We ran PBE+D3(BJ) on ordered InTe$_{0.25}$Se$_{0.5}$S$_{0.25}$ in P3m1, no. 156 and found that its D$_{calc}$ is 5.406 g/cc, its average nearest-neighbor distance ⟨d$_{NN}$⟩ is 2.672 Å, its a-axis lattice constant is 4.057 Å and its average of the 4 shortest interatomic distances from the In site is 2.702 Å.

When Y$_2$Sc$_3$N$_5$ in C2/m, no. 12 is calculated with GGA-PBEsol, the minimum distance from N to its nearest neighbors is 2.244 Å and the longest N–neighbour distance in the first coordination sphere is 2.402 Å.

We ran PET-OMat-S (machine-learned potential) on O3-LiNiO$_2$ (-0.8% biaxial strain in the (0001) plane) and found that its E$_{strain}$ is 1.029 meV/atom and its mean in-plane stress σ$_∥$ (positive = tensile) is -2.398 GPa.

When In$_3$NP$_2$ in P3m1, no. 156 is calculated with PBE0, the calculated bandgap is 0.00 eV.

We ran GGA-PBE on InGaN2 in P3m1 and found that its lowest ω$_{opt}$(Γ) (< 0 if imaginary) is 105.2 cm⁻¹.

When Li$_4$TaBiNb$_2$O$_{12}$ in R3, no. 146 is calculated with GGA-PBEsol, the calculated bandgap is 1.99 eV.

When GaAlAs2 in R3m (on the lattice of GaAlP2) is calculated with GGA-PBEsol, the Voigt–Reuss–Hill shear modulus is 34.19 GPa, the Young's modulus (Voigt–Reuss–Hill average) is 92.82 GPa, the elastic stiffness constant C$_{11}$ is 165.6 GPa, the elastic stiffness constant C$_{12}$ is 82.71 GPa, the elastic stiffness constant C$_{13}$ is 70.43 GPa and the elastic stiffness constant C$_{33}$ is 200.4 GPa.

We ran SevenNet-l3i5 (machine-learned potential) on ordered HgHf$_{0.5}$Zr$_{0.5}$Si in P-3m1, no. 164 (remark: doubtful: it relaxed to a cell whose proportions differ from the given one's by over 8%) and found that its average volume per atom is 19.4 Å³/atom.

When Sr2HfLaO6 in Fm-3m is calculated with revPBE (remark: doubtful: it includes the strain energy of another functional's geometry), the formation energy from the elements is -2.79 eV per atom.

When InNO$_4$ in P3$_1$21, no. 152 is calculated with MACE-MPA-0 (machine-learned potential), the elastic stiffness constant C$_{44}$ is 53.37 GPa, the Poisson's ratio from the Hill-averaged bulk and shear moduli is 0.292, the longitudinal sound velocity v$_l$ (polycrystalline) is 5.784 km/s, the polycrystalline transverse sound velocity is 3.137 km/s and the elastic-constant Debye temperature T$_D$ is 474.8 K.

Experiment gives Ag (Fm-3m) a density of 10490 kg/m³ (>99% pure) and a = 4.08 Å (photographic X-ray diffraction). We ran r2SCAN meta-GGA on fcc Ag and found that its D$_{calc}$ is 10.35 g/cc, its average nearest-neighbor distance ⟨d$_{NN}$⟩ is 2.903 Å, its a-axis lattice constant is 4.106 Å and its average of the 12 shortest interatomic distances from the Ag site is 2.903 Å.

When KNbO3 in Amm2 is calculated with GGA-PBE, the Voigt–Reuss–Hill shear modulus is 44.73 GPa, the Young's modulus (Voigt–Reuss–Hill average) is 116.9 GPa, the Poisson's ratio from the Hill-averaged bulk and shear moduli is 0.307, the longitudinal sound velocity v$_l$ (polycrystalline) is 6.006 km/s and the polycrystalline transverse sound velocity is 3.170 km/s.

As measured, NbN (Fm-3m) at ambient pressure has a volume of 10.57 Å³/atom (diffraction). When NbN in Fm-3m, no. 225 (at 8 GPa) is calculated with r2SCAN meta-GGA, the average volume per atom is 10.5 Å³/atom.

When Hf2ZrVO8 in Cmmm (-1.2% biaxial strain in the (001) plane) is calculated with GGA-PBEsol, the net magnetization is 0.08 Bohr magnetons per atom.

When ZrSiO4 in P4/nbm is calculated with GGA-PBEsol (remark: doubtful), the electron effective mass is 1.94 mₑ.

When MnFeCo$_6$ in Fm-3m, no. 225 is calculated with PW91, the electronic DOS in a window of about ±0.2 eV centered on the Fermi energy is 1.589 states/eV per atom, the electron spin polarization in an energy window around E$_F$ is -16.59 % and the maximum local spin moment is 2.511 Bohr magnetons.

When antiperovskite Fe$_3$PdN is calculated with PET-OMat-S (machine-learned potential), the longitudinal sound velocity v$_l$ (polycrystalline) is 5.160 km/s, the polycrystalline transverse sound velocity is 2.182 km/s and the elastic-constant Debye temperature T$_D$ is 324.3 K.

When a sheet of InAlSTe$_2$ is calculated with PW91 (remark: doubtful: it includes the strain energy of another functional's geometry), the formation energy from the elements is -0.40 eV per atom.

We ran PET-OMat-S (machine-learned potential) on NbNi$_3$ in Pm-3m, no. 221 (at 7.5 GPa) and found that its compression modulus is 229 GPa.

When CuInO$_2$ in P4mm, no. 99 is calculated with LAK (remark: doubtful: it includes the strain energy of another functional's geometry), the formation energy from the elements is -1.01 eV per atom.

Experiment gives Ni (Fm-3m) a volume of 10.94 Å³/atom (293 K, diffraction). We ran GGA-PBE on fcc Ni and found that its average volume per atom is 10.9 Å³/atom.

Measurements on MnS (α, Fm-3m) at ambient pressure find an ordered moment of 5 μB (for Mn, 4.2 K). We ran DFT-LDA on MnS in P6$_3$/mmc, no. 194 (at 10 GPa) and found that its electronic DOS in a window of about ±0.2 eV centered on the Fermi energy is 0.381 states/eV per atom and its maximum local spin moment is 2.616 Bohr magnetons.

We ran MACE-MPA-0+D3(BJ) (machine-learned potential) on LaGaB$_2$O$_6$ in R3, no. 146 and found that its average volume per atom is 11.8 Å³/atom.

We ran GGA-PBE on Tm2Ho3Fe2Cd4 in Pbam and found that its a-axis lattice constant is 7.760 Å, its unit-cell edge length b is 17.93 Å and its lattice parameter c is 3.630 Å.

We ran GGA-PBE on Co$_2$Ir$_2$NiCu$_3$ in P1, no. 1 (+0.8% biaxial strain in the (001) plane) and found that its longest Co–neighbour distance in the first coordination sphere is 2.740 Å and its strain along the (001) plane normal is -0.545 %.

When BaFe2HfO6 in P4/mmm (on the lattice of BaAl2HfO6) is calculated with GGA-PBE, the average nearest-neighbor distance ⟨d$_{NN}$⟩ is 2.021 Å and the average of the 6 shortest interatomic distances from the Fe site is 1.902 Å.

As measured, unstrained InGaO3 (β-Ga2O3 type, C2/m) has a band gap of 3.3 eV (approximate). When InGaO3 in R32 (-2.25% biaxial strain in the (0001) plane, other dimensions held) is calculated with HSE06@PBE, the calculated smallest valence-to-conduction band gap at the same k-point is 3.385 eV.

We ran r2SCAN meta-GGA on Sr2Mn2ZnSb3 in I4mm and found that its D(E$_F$) is 0.258 states/eV per atom, its electron spin polarization in an energy window around E$_F$ is 10.04 % and its maximum local spin moment is 3.736 Bohr magnetons.

We ran DFT-LDA on ZrMoN2 in P-3m1 (remark: doubtful) and found that its electronic DOS in a window of about ±0.2 eV centered on the Fermi energy is 0.320 states/eV per atom.

We ran GGA-PBEsol on Ba$_2$LaAg$_5$S$_6$ in C2/m, no. 12 (-1.2% biaxial strain in the (001) plane) and found that its electron effective mass is 0.54 mₑ.

When Na2Be2AsSb in P-6m2 is calculated with GGA-PBEsol (remark: without LO-TO splitting), the ω$_{max}$(Γ) is 618 cm⁻¹.

We ran MACE-MPA-0 (machine-learned potential) on Sn2Ge3S5 in C2/m and found that its average volume per atom is 22.3 Å³/atom.